## SrBa3Ge2O8 in Amm2, #38
mBJ results
calculated band gap: 4.16 eV

## ZnSnSSe in P3m1, #156, +1% biaxial strain parallel to (0001)
DD-RSH-CAM results
calculated band gap: 1.51 eV

## MAX-phase GaV2C, +2% biaxial strain in (0001), no Poisson relaxation
r²SCAN+D3(BJ)-ATM+SOC results
calculated band gap: 0.00 eV

## SnPt2GeSe2 in P21, #4, -1.5% biaxial strain parallel to (001)
HLE17 results
calculated band gap: 0.00 eV

## CsSbN2 in Fd-3m, #227, P = 1 GPa
evGW0@r²SCAN results
calculated band gap: 1.87 eV

## Au2Li2SeS in C2/m, #12
PBEsol+D3(BJ) results
calculated band gap: 1.00 eV

## PtGeS in Pca21
HSE12 results
calculated band gap: 1.57 eV

## manganese platinum nickel nitride MnPtNi2N in P4/mmm, #123, parallel spins
HSE06 results
calculated band gap: 0.00 eV

## lanthanum nickel oxide La4NiO8 in Cmmm, #65, under uniaxial strain of -0.5% in the [001] direction
HSEsol results
calculated band gap: 2.03 eV

## silicon in C2/m, #12, +3.6% biaxial strain in (010), no Poisson relaxation
LDA results
calculated band gap: 0.53 eV
measured: Si (Fd-3m): band gap = 1.14 eV (undoped)

## orthorhombic lead chloride
GW (G₀W₀@HSE06) results
calculated band gap: 5.68 eV
measured: band gap = 4.86 eV (probably a direct gap, at an unstated temperature, from optical spectra, on microcrystals embedded in NaCl)

## copper gold bismuth telluride CuAuBi2Te6 in Cm, #8
TASK results
calculated band gap: 0.60 eV

## copper bromide CuBr3 in R-3m, #166, lattice fixed to that of AgBr3
HSE06 results
calculated band gap: 0.76 eV

## AuHfGeSi in P4/nmm, #129, lattice fixed to that of HfCuGeSi
HSE06 results
calculated band gap: 0.00 eV

## Pb3SeTe2 in P-3m1, #164
rev-vdW-DF2 results
calculated band gap: 0.62 eV

## InBi3S2Te4 in R3m, #160
HSE06+D3(BJ) results
calculated band gap: 0.58 eV